| Crystal | Symmetry | Case | Functional | Remark | Result | experimental value |
|---|---|---|---|---|---|---|
| AuGaPAs | R3m | (11-20) surface, 5.8 Å film | GGA-PBEsol | - | IP 5.08 eV | - |
| trigonal Pt2SSe2Te | P3m1, No. 156 | neutral Pt vacancy (V_Pt) (next to 3 S and 3 Te), 24-atom host supercell | PBE+D3(BJ) | doubtful: it relaxed to a cell whose proportions differ from the given one's by over 8% | density of states N(E) averaged over approximately E_F ± 0.4 eV 0.370 states/eV per atom | - |
| monoclinic GaIn4Te5 (100) surface | C2/m, No. 12 | t_film = 6.2 Å | GGA-PBEsol | - | specific surface energy 0.38 J/m2 | - |
| monoclinic Al2AsGa2P3 | Cm, No. 8 | - | PW91 | - | conduction-band effective mass 0.11 m₀ | - |
| LaSbO4 | Pbcn | (010) surface, 19.4 Å film | GGA-PBEsol | - | electron affinity 2.56 eV | - |
| GaAlN2 | Cm | C substituting for N (site 4 of 6), 1 in 18 | MACE-MPA-0+D3(BJ) (machine-learned potential) | - | energy of substitution 3.36 eV | - |
| cubic AgCa3 | Pm-3m, No. 221 | - | r²SCAN | - | cell volume per atom 32.2 Å³/atom | - |
| trigonal Al3NP2 | P3m1, No. 156 | Ge dopant on a N site (Ge_N), 1 in every 4 substituted | r²SCAN | - | lattice parameter along the a axis 3.744 Å; c-axis lattice parameter 8.972 Å; average distance from the dopant site to its nearest neighbor 2.488 Å; volumetric strain based on volume per atom 8.521 % | - |
| BiSbTe3 | R3m | sheet, 3 layers | PBEsol+D3(BJ) | doubtful: it includes the strain energy of another functional's geometry | energy of cleavage 0.74 J/m2 | - |
| monoclinic AlGa2In2P5 | Cm, No. 8 | - | GGA-PBEsol | doubtful | conduction-band effective mass 0.11 m₀ | - |
| orthorhombic B2CoNi (100) surface | Pmn21, No. 31 | t_film = 4.5 Å | r²SCAN+rVV10 | - | WF 5.37 eV | - |
| zinc-blende CdSe | F-43m | - | PET-OMat-S (machine-learned potential) | - | cell volume per atom 29.9 Å³/atom | CdSe (P63mc): volume 28.05 Å³/atom (diffraction) |
| WVC | P3m1 | - | r²SCAN | - | density of states N(E) averaged over approximately E_F ± 0.4 eV 0.454 states/eV per atom | - |
| monoclinic In3SSe2 | Cm, No. 8 | 2D form, 1L | PET-OMAD-S+D3(BJ) (machine-learned potential) | - | formation energy from the elements -0.38 eV atom⁻¹ | - |
| Mg6SeTe5 | P3m1 | Bi substituting for Te (site 2 of 5), 5% Bi | GGA-PBE | doubtful: the moment doesn't fit the electron count, so bands are partly filled on this k-mesh | net μ_spin per cell 0.778 μB; maximum site-projected spin moment 0.243 μB | - |
| FeNi | - | film with its surfaces parallel to the (110) planes, approximately 9 Å thick, {100} in cubic notation, with manganese replacing the outermost iron | GGA-PBE | - | mean nearest-neighbour distance 2.485 Å; geometric thickness (center to center of the outermost atoms) 7.469 Å; shortest interatomic distance between a substituted site and the remainder of the film 2.535 Å | - |
| cubic GeIrRhZn (110) surface | F-43m, No. 216 | t_film = 6.5 Å | GGA-PBE | - | density of states N(E) averaged over approximately E_F ± 0.2 eV 0.552 states/eV per atom | - |
| trigonal GeSi2 | P3m1, No. 156 | P dopant on a Si site (P_Si) (next to 4 Si), 1 in every 16 substituted | GGA-PBEsol | doubtful: the moment doesn't fit the electron count, so bands are partly filled on this k-mesh | net μ_spin per cell 0.556 μB; maximum site-projected spin moment 0.035 μB | - |
| rock-salt HNa (001) surface | - | t_film = 7.2 Å | HSE06@PBE | - | IP 4.88 eV | - |
| trigonal AlInN2 | P3m1, No. 156 | neutral N self-interstitial (N_i), 36-atom host supercell | GGA-PBEsol | - | net μ_spin per cell 1.029 μB; maximum site-projected spin moment 0.368 μB | - |
| rhombohedral AlGaO3 | R-3, No. 148 | - | GGA-PBE | - | calculated bandgap 3.74 eV | AlGaO3 (alloy, R-3c): band gap 6.45 eV (film, XPS energy-loss onset) |
| orthorhombic HfO4Sn (100) surface | Cmmm, No. 65 | t_film = 10.1 Å | LDA | - | calculated minimum direct energy gap 1.347 eV | - |
| trigonal CdHg2SeTe2 (11-20) surface | P3m1, No. 156 | t_film = 4.6 Å | r²SCAN | - | electron affinity 3.64 eV | - |
| monoclinic Al3Cu (010) surface | C2/m, No. 12 | t_film = 9.8 Å | r²SCAN | - | WF 4.18 eV | - |
| trigonal Ge2Se2SnTe | P3m1, No. 156 | - | GGA-PBE | - | cell volume per atom 26.6 Å³/atom | - |
| cubic Fe (001) surface | Fm-3m, No. 225 | t_film = 3.4 Å | GGA-PBEsol | doubtful | WF 4.96 eV | Fe (Im-3m): work function 4.67 eV ((001) face) |
| gamma-InSe | - | 2D form, 2-layer-thick film | PBE+D3(BJ) | - | mean nearest-neighbour distance 2.661 Å; geometric thickness (center to center of the outermost atoms) 13.70 Å; average layer-to-layer distance 8.321 Å | - |
| orthorhombic ScSi2Sn2Sr | Amm2, No. 38 | - | GGA-PBEsol | - | cell volume per atom 22.7 Å³/atom | - |
| Al12P9Sb2As | Cm | neutral P vacancy (site 4 of 6), 24-atom cell, from the pure elements | GGA-PBE | doubtful | defect formation enthalpy ΔH_f 4.06 eV | - |
| monoclinic CsRbSe4Te | Cm, No. 8 | neutral antisite Te on the Se sublattice (Te_Se) (site 2 of 2), 28-atom supercell, referenced to the pure elements | GGA-PBEsol | - | defect formation enthalpy ΔH_f 0.22 eV | - |
| LiInTe2 | P3m1 | neutral Li vacancy, 36-atom cell | GGA-PBEsol | - | avg. 1NN radial relaxation around the defect (+ outward, − inward) -0.316 Å; maximum host-atom displacement Δr_max 0.400 Å | - |
| SbSe3Sr | - | 2D form | GGA-PBE | - | electron affinity 4.74 eV | - |